Simulation summary

compound  symmetry  system  theory  result  expt.
Cu2InGaO4  P-3m1  -  SevenNet-l3i5+D3(BJ) (machine-learned potential)  lowest optical-branch frequency at the BZ center (negative for an imaginary mode) 44.61 cm^-1  -
Fe12Ni8B6Sn3  Fm-3m  -  DFT (PBE)  lattice parameter along the a axis 10.74 Å  -
PtCo3Ge2Si2  Pm  +2% uniaxial strain along [001]  r2SCAN meta-GGA  lattice parameter along the a axis 5.272 Å; unit-cell parameter b 3.243 Å; cell parameter along the c axis 6.145 Å; crystallographic density Dx 9.060 g/cm³; mean nearest-neighbor separation 2.327 Å; min. Co–1NN distance 2.241 Å  -
MnRhAs  P-62m  -  r2SCAN meta-GGA  mean atomic volume 15 Å³ per atom  volume 15.02 Å³/atom (diffraction)